Simulation summary

r2SCAN+rVV10 gives CoNiP (P4/nmm) a formation energy from the elements of -0.5 eV atom⁻¹.
DFT-LDA predicts that ordered HgS0.8Te0.2 (P3m1) (remark: doubtful: it includes the strain energy of another functional's geometry) has a formation energy from the elements of -0.2 eV atom⁻¹.
HSE06 hybrid DFT gives Ag4In (I4/m) a formation energy from the elements of -0.1 eV atom⁻¹.
WC gives Cd2In3AlO8 (R-3m) (remark: doubtful: it includes the strain energy of another functional's geometry) a formation energy from the elements of -1.7 eV atom⁻¹.
DFT (PBEsol) gives CsLiCdS2 (I-4m2) a formation energy from the elements of -1.1 eV atom⁻¹.
r2SCAN meta-GGA gives PdAu3 (Pmm2) a formation energy from the elements of -0.1 eV atom⁻¹. In experiments on PdAu3 (alloy, Fm-3m), the formation enthalpy is -0.082 eV/atom (298 K, direct reaction calorimetry).
PET-OMat-S (machine-learned potential) gives HfAuAl (F-43m) a formation energy from the elements of -0.5 eV atom⁻¹.
DFT (PBEsol) gives ZnCd2Hg3Te6 (P3m1) a formation energy from the elements of -0.3 eV atom⁻¹.
MACE-MPA-0 (machine-learned potential) gives SrCu4Ag (R3m) a formation energy from the elements of 0.0 eV atom⁻¹.
PET-OMAD-S (machine-learned potential) gives Sc2GaN3 (Immm) a formation energy from the elements of -1.4 eV atom⁻¹.
HSE06 hybrid DFT predicts that CuAgHgSnSe2Te2 (C2) has a formation energy from the elements of -0.3 eV atom⁻¹.
DFT (PBEsol) gives PdNiGe (P4/nmm) a formation energy from the elements of -0.5 eV atom⁻¹.